Computed values

α-stannous sulfide (space group #62)
functional: GW (G0W0@PBE)
remark: doubtful
calculated minimum direct band gap: 1.225 eV
expt.: smallest direct gap = 1.28 eV (orthorhombic puckered-layer (Pmcn), 300 K, polarized reflection/transmission)

MgCo7O8 (space group #156), uniaxial strain ε = -0.75% along [0001]
functional: MACE-MPA-0 (machine-learned potential)
remark: not the ground state
strain energy: 0.283 meV per atom
uniaxial tensile stress (negative in compression): -0.985 GPa

InSbTe3 (space group #8), pressure: 0.5 GPa
functional: HSE06 hybrid DFT
calculated band gap: 0.38 eV

MgBe2P2 (space group #164), in the MgBe2As2 lattice
functional: DFT (PBEsol)
lowest zone-centre optic mode frequency (negative when imaginary): 146.1 cm⁻¹

antifluorite Li2Te (space group Fm-3m), -4.5% uniaxial strain along [001]
functional: DFT (PBEsol)
average volume per atom: 21.9 Å³ per atom
expt.: unstrained Li2Te (Fm-3m): volume = 22.93 Å³/atom (diffraction)

W2CoCu (space group #123)
functional: SevenNet-0 (machine-learned potential)
heat of formation: 0.23 eV/atom

Mn2IrCu (space group #12), in the Mn2IrPd lattice
functional: r2SCAN+rVV10
magnetic moment: 0.00 Bohr magnetons per atom

KYS2 (space group R-3m)
functional: RPBE
average volume per atom: 27.3 Å³ per atom
expt.: volume = 25.54 Å³/atom (293 K, diffraction)

GaB3P2Sb2 (space group R3m)
functional: DFT (PBE)
heat of formation: 0.10 eV/atom

TiPtS2Se2 (space group #10)
functional: r2SCAN meta-GGA
calculated minimum direct band gap: 0.596 eV

chromium monoantimonide (space group #63)
functional: DFT-LDA
remark: doubtful: it includes the strain energy of another functional's geometry
relative total energy (P63/mmc phase taken as zero): -0.02 meV per atom

GaAl2As3 (space group #44), +1% (001) biaxial strain
functional: DFT (PBEsol)
first-shell As bond distance (max.): 2.476 Å
εzz (z normal to the (001) plane): -1.001 %